{"formula": "Pt3SnTiSe10", "sg": "P3m1, trigonal", "xc": "r2SCAN", "calculated E_gap [eV]": 0.00}
{"formula": "TeAsBr", "sg": "P3m1", "xc": "vdW-DF-cx", "calculated E_gap [eV]": 0.85}
{"formula": "NaScTe2", "sg": "P63/mmc", "xc": "RS-DDH", "calculated E_gap [eV]": 1.17, "experiment": "NaScTe2 (R-3m): band gap 1.2 eV (powder, optical absorption)"}
{"formula": "MoRbO3Cl", "sg": "P21/m, monoclinic", "case": "with the lattice vectors of RbUO3Cl", "xc": "HSE12", "calculated E_gap [eV]": 2.68}
{"formula": "Ba2CdPBi", "sg": "Cmc21, orthorhombic", "xc": "LC-ωPBE", "calculated E_gap [eV]": 5.08}
{"formula": "Cs2GeCl3Br", "sg": "I4mm", "xc": "DD-PBE0", "remark": "doubtful: differences from other cells or methods may come from unequal k-meshes, smearings or other settings", "calculated E_gap [eV]": 2.85}
{"formula": "ordered In2CS0.5Se0.5", "sg": "I-4, tetragonal", "xc": "r2SCAN", "calculated E_gap [eV]": 0.79}
{"formula": "Pt3Co", "sg": "Cmmm, orthorhombic", "xc": "LDA", "calculated E_gap [eV]": 0.00}
{"formula": "UAuCu4", "sg": "F-43m", "case": "+2.4% uniaxial strain along [001]", "xc": "LDA", "remark": "not the ground state", "calculated E_gap [eV]": 0.00, "experiment": "unstrained UAuCu4 (AuBe5 type, F-43m): band gap 0 eV (a metal, no gap)"}
{"formula": "Sc4C3", "sg": "I-43d", "case": "-0.8% biaxial strain in the (110) plane", "xc": "PBEsol", "remark": "doubtful: the gap is so narrow that the bands may be crossed or inverted", "calculated E_gap [eV]": 0.13}
{"formula": "VTi3S6Se2", "sg": "P3m1, trigonal", "xc": "rVV10", "calculated E_gap [eV]": 0.00}
{"formula": "GaFeMnMo", "sg": "F-43m, cubic", "xc": "HSE12", "remark": "doubtful", "calculated E_gap [eV]": 0.34}